First-principles data

| Formula | Space group | System | expt. | Functional | Remark | Result |
|---|---|---|---|---|---|---|
| tetragonal Ba2MgZn3Si4 | P-4m2, no. 115 | - | - | HISS+SOC | - | density of states within about 0.4 eV of the Fermi level 0.171 states/eV per atom |
| trigonal TiSi2 (titanium disilicide) | P3212, no. 153 | Cd replacing Ti, 1 out of 9 | - | r²SCAN | - | lattice constant a 4.750 Å; lattice constant c 6.589 Å; mean distance from the doped site to its 10 nearest neighbours 2.827 Å; change in volume per atom 2.342 % |
| hexagonal Nb2MoN3 | P-6m2, no. 187 | C replacing N (site 2 of 3), 1 out of 24 | - | PBEsol | - | density of states within about 0.4 eV of the Fermi level 0.395 states/eV per atom |
| YFe6Si6 | P6/mmm | Ga substituting for Si (site 2 of 3), 1 in 18 | - | PET-OMat-S (machine-learned potential) | - | substitution energy 0.44 eV |
| Fr2NaInF6 | Fm-3m | (110) surface, 9.5 Å film | - | HSE06 | - | surface energy 0.30 J/m² |
| monoclinic Ta2NbW4 | Cm, no. 8 | - | - | r²SCAN | - | lattice constant a 4.572 Å; lattice constant b 3.204 Å; lattice constant c 16.10 Å |
| BaIrP | Cmce | - | - | PBEsol | without LO-TO splitting | top optical phonon 537 cm⁻¹ |
| rhombohedral In5N4P | R3m, no. 160 | - | - | HSE12 | - | theoretical band gap 0.00 eV |
| tetragonal Mg2CdHgTe4 | I-4, no. 82 | - | - | HSE06 | - | theoretical band gap 1.92 eV |
| rhombohedral MgSnIn4S8 | R3m, no. 160 | Tl replacing In (4-fold site), 1 out of 8 | - | HISS | - | density of states within about 0.4 eV of the Fermi level 0.010 states/eV per atom |
| tetragonal IrRh3 | I4/mmm, no. 139 | (100) surface plane, 5.7 Å thick film | - | rev-vdW-DF2 | - | work function 5.39 eV |
| orthorhombic LaCuGa3 | Fmm2, no. 42 | - | LaCuGa3 (I4mm): volume 19.17 Å³/atom (293 K, diffraction) | MACE-MPA-0 (machine-learned potential) | - | volume 19.6 Å³ per atom |
| tetragonal Ni2CuAl | I-4m2, no. 119 | (100) surface plane, 5.3 Å thick film | - | PBEsol | - | surface energy 2.23 J/m² |
| tetragonal Y4Ge2N | I4/mmm, no. 139 | (001) surface plane, 7.5 Å thick film | - | r²SCAN | - | work function 2.66 eV |
| tetragonal LiCuIn2S4 | I-4, no. 82 | - | - | GW (G₀W₀@r2SCAN) | - | theoretical widest gap near the Fermi level 1.456 eV; theoretical gap between filled and empty levels 1.456 eV |
| monoclinic Bi2InS4I | C2/m, no. 12 | (010) surface plane, 5.9 Å thick film | - | HSE06 | - | mean distance to the nearest neighbour 2.604 Å; distance between the film's outermost nuclei 4.271 Å; shortest distance between two atoms 2.307 Å |
| tetragonal Ga4AsSb3 | P-4m2, no. 115 | neutral Sb-on-As antisite defect, 32-atom cell, chemical potentials of the pure elements | - | PET-OMAD-S (machine-learned potential) | - | defect formation energy 0.26 eV |
| cubic YAuAgAl | F-43m, no. 216 | - | - | PBEsol | - | energy of formation -0.57 eV per atom |
| cubic Ba3SnN | Pm-3m, no. 221 | In replacing Sn, 1 out of 8 | - | r2SCAN+D3(BJ) | - | density of states within about 0.4 eV of the Fermi level 1.146 states/eV per atom |
| monoclinic Sn3Si2GeN8 | Cm, no. 8 | - | - | HSE06 | doubtful: two programs disagree under PBEsol | energy of formation -0.03 eV per atom |
| monoclinic Y4Al2O9 (YAM) | P21/c, no. 14 | neutral vacancy on the Al sublattice (site 2 of 2), 60-atom simulation cell | - | CAM-B3LYP | doubtful | theoretical widest gap near the Fermi level 5.431 eV |
| RuIr | P-3m1 | (10-10) surface, 7.0 Å film | - | r²SCAN | - | theoretical band gap 0.00 eV |
| VIr2Zn | P4/mmm | - | - | HSE12 | - | density of states within about 0.4 eV of the Fermi level 0.391 states/eV per atom |
| monoclinic HfZr3CN2 | C2, no. 5 | - | - | PBEsol | - | theoretical band gap 0.00 eV |
| orthorhombic MgY3Ir2RhZn2 | Amm2, no. 38 | neutral Rh-on-Y antisite defect (site 1 of 2), 36-atom simulation cell | - | HISS | - | density of states within about 0.4 eV of the Fermi level 0.341 states/eV per atom |
| spinel Mg2VO4 | - | - | - | r2SCAN+SOC | - | density of states within about 0.4 eV of the Fermi level 0.365 states/eV per atom; largest spin moment on one atom 1.013 μB; largest orbital moment on one atom, in size 0.018 μB |
| WMoTe4 | Pmn21 | As substituting for Te (site 1 of 4), 12.5% As | - | r2SCAN+D3(BJ) | - | density of states within about 0.4 eV of the Fermi level 0.319 states/eV per atom |
| CaBiO2I | I4mm | (100) surface, 9.9 Å film | - | r2SCAN+D3(BJ) | - | surface energy 0.94 J/m² |
| SrAsH | P21/m | - | - | PET-OMat-S (machine-learned potential) | - | shear modulus (Hill average) 18.90 GPa; Young's modulus (Hill average) 47.52 GPa; Poisson's ratio (Hill average) 0.257; longitudinal speed of sound in a polycrystal 3.796 km/s; transverse speed of sound in a polycrystal 2.171 km/s; elastic Debye temperature 254.1 K |
| RbK2IrH6 | Fm-3m | neutral H vacancy, 30-atom cell | - | BEEF-vdW | - | net spin moment of the cell 1 μB; largest spin moment on one atom 0.330 μB |
| Sr2CaCu2 | P4/mbm | - | - | WC | - | density of states within about 0.4 eV of the Fermi level 0.631 states/eV per atom |
| tetragonal NbNiGe | I4/mmm, no. 139 | - | - | PBEsol | - | elastic constant C33 367.0 GPa; elastic constant C44 90.18 GPa; Poisson's ratio (Hill average) 0.291; longitudinal speed of sound in a polycrystal 6.160 km/s; transverse speed of sound in a polycrystal 3.343 km/s; elastic Debye temperature 460.3 K |